DFT results

compound & symmetry & case & functional & computed band gap [eV] & measured \\
\hline
monoclinic calcium peroxide & C2/c & - & HSE & 5.26 & - \\
tetragonal BeLiNaF$_{4}$ & I-4 & - & HSE & 9.76 & - \\
cubic Pb$_{8}$NaCs$_{7}$ & Pa-3 & - & r2SCAN+rVV10 & 1.21 & - \\
rhombohedral platinum sesquisulfide & R-3m & - & r2SCAN+rVV10 & 0.00 & - \\
tetragonal lanthanum scandate & P4$_{2}$mc & - & HSE & 5.64 & LaScO3 (Pnma): band gap 6.0 eV (onset of optical conductivity) \\
GaSO₃Cl₂F & Cm, no. 8 & - & HSE & 5.90 & - \\
tetragonal TiRaO$_{3}$ & P4mm & - & DD-RSH-CAM with spin-orbit coupling & 4.41 & - \\
orthorhombic C$_{4}$H$_{11}$NBr$_{2}$ & Pnma & - & r2SCAN+rVV10 & 4.59 & - \\
tetragonal BaRbP & P4/nmm & - & GW (G0W0 from r2SCAN) & 1.81 & - \\
HgCd2ZnSb4 & P21 & - & r2SCANh & 0.42 & - \\
alpha-mercury(II) iodide & - & start: r²SCAN & GW (G0W0 from r2SCAN) & 2.48 & band gap 2.15 eV (tetragonal) \\
Li2Ta2TeO9 & R3c & - & r²SCAN & 3.55 & - \\
VO & Pmmn & - & r2SCAN+U & 2.28 & - \\
monoclinic ZrBiYPbO$_{6}$ & Pc & - & an optimally tuned hybrid with spin-orbit coupling & 2.75 & - \\
monoclinic NbTlO$_{2}$F$_{2}$ & Cc & - & HSE & 4.10 & - \\
monoclinic Ti$_{2}$Al$_{2}$GeO$_{9}$ & C2/c & - & DD-RSH-CAM with spin-orbit coupling & 5.72 & - \\